Compound	Symmetry	Case	Method	Volume [A^3/atom]	measured
ZrNbMoN5	Cmc21	-	r²SCAN	13.2	-
YNiHfN$_{3}$	C2/m	-	r²SCAN	11.4	-
YMnB$_{2}$	Pnma	non-spin-polarized	r²SCAN	11.5	-
SnW2Se6	C2/m	-	r2SCAN+rVV10	23.2	-
indium arsenide	P4$_{2}$/mnm	-	r2SCAN+rVV10	29.6	InAs (F-43m): volume 27.79 Å³/atom (diffraction)
V$_{6}$Mo$_{13}$N$_{20}$	P$\bar{3}$1m	-	r²SCAN	9.6	-
ZrSe$_{4}$	P2$_{1}$	-	r2SCAN+rVV10	24.5	-
GeV$_{2}$O$_{7}$	C2/c	-	r2SCAN+rVV10	9.7	-